{"formula": "marcasite-type FeSe2", "sg": "Pnnm", "xc": "DFT-PBE", "average volume per atom [A^3/atom]": 16.9, "lab value": "volume 16.51 Å³/atom (148 K, diffraction)"}
{"formula": "Zr4CN3", "sg": "C2/m", "xc": "PET-OMat-S (machine-learned potential)", "E_form [eV/atom]": -1.63}
{"formula": "Mg3SSe2", "sg": "I-4m2", "xc": "PET-OMat-S (machine-learned potential)", "average volume per atom [A^3/atom]": 25.6}
{"formula": "ordered AlAs0.5P0.5", "sg": "R3m", "case": "2 + 2 superlattice", "xc": "DFT-PBEsol", "θ_D from the mean sound velocity [K]": 442.7}
{"formula": "Cd2PCl", "sg": "P3m1", "xc": "PET-MAD-S 1.6 (machine-learned potential)", "average volume per atom [A^3/atom]": 27.8}
{"formula": "HfTiSiGe", "sg": "Pmma", "case": "2 + 2 superlattice", "xc": "vdW-DF2", "remark": "doubtful: it relaxed to a cell whose proportions differ from the given one's by over 8%", "E_form [eV/atom]": -0.22}
{"formula": "Sc2TaNbO8", "sg": "Cmmm", "case": "2 + 2 superlattice", "xc": "DFT-HSE06", "calculated electronic band gap [eV]": 3.69}
{"formula": "Ba3SrBiSb", "sg": "Pmmm", "case": "2 + 2 superlattice", "xc": "MACE-MPA-0 (machine-learned potential)", "bulk modulus [GPa]": 22}
{"formula": "Sb2STeI2", "sg": "Pmn21", "xc": "PET-MAD-S 1.6+D3(BJ) (machine-learned potential)", "average volume per atom [A^3/atom]": 32.9}
{"formula": "Ag2InGaSe4", "sg": "I-4", "case": "1 + 1 superlattice", "xc": "PW91", "calculated electronic band gap [eV]": 0.15, "lab value": "AgGa0.5In0.5Se2 (alloy, I-42d): band gap 1.4 eV (optical transmission edge)"}
{"formula": "molybdenum disulphide", "case": "2D sheet, two layers, turned 180°, S over a hollow", "xc": "HSE03", "calculated smallest valence-to-conduction band gap at the same k-point [eV]": 2.186}
{"formula": "ordered Ga0.5Al0.5P", "sg": "P-4m2", "xc": "DFT-PBE", "remark": "doubtful", "effective mass of electrons [m_e]": 0.43}
{"formula": "LaTeCl", "sg": "Pnma", "xc": "DFT-PBE", "effective mass of electrons [m_e]": 0.54}
{"formula": "WSeTe", "case": "2D sheet, two layers, parallel, Se over Te", "xc": "DFT (LDA)", "remark": "doubtful", "electron affinity (EA) [eV]": 3.42}
{"formula": "Ba2Sb", "sg": "I4/mmm", "xc": "DFT-r2SCAN", "N(E) within ~0.4 eV of E_F [states/eV per atom]": 0.550}
{"formula": "ordered In0.5Ga0.5S", "case": "2D sheet", "xc": "DFT (LDA)", "remark": "doubtful", "electron affinity (EA) [eV]": 4.76}
{"formula": "FeBr2", "case": "sheet, two layers, parallel, Br over Fe", "xc": "r2SCAN+rVV10", "calculated electronic band gap [eV]": 0.00}
{"formula": "SrZn2N2", "sg": "P-3m1", "xc": "PET-OMat-S (machine-learned potential)", "E_form [eV/atom]": -0.32}
{"formula": "Bi2Te2Se", "case": "sheet", "xc": "PBE+D3(BJ)", "electron affinity (EA) [eV]": 4.44}
{"formula": "CoPt", "sg": "P4/nmm", "case": "4 + 4 superlattice", "xc": "DFT-PBE", "average volume per atom [A^3/atom]": 13.4, "lab value": "CoPt (P4/mmm): volume 13.34 Å³/atom (diffraction)"}
{"formula": "Hf2CN", "sg": "P-6m2", "xc": "DFT-r2SCAN", "calculated electronic band gap [eV]": 0.00}
{"formula": "CoTe2", "case": "sheet, two layers, turned 180°, Te over Co", "xc": "DFT (LDA)", "N(E) within ~0.2 eV of E_F [states/eV per atom]": 0.618}
{"formula": "K2Cu2MnCdS4", "sg": "P-4m2", "case": "1 + 1 superlattice", "xc": "MACE-MPA-0 (machine-learned potential)", "average volume per atom [A^3/atom]": 22.4}
{"formula": "CoPdPtNi2", "sg": "Pc", "case": "2 + 2 superlattice", "xc": "DFT-PBEsol", "average distance between Pt and its 12 nearest neighbours [Å]": 2.619, "average distance between Pd and its 12 nearest neighbours [Å]": 2.621}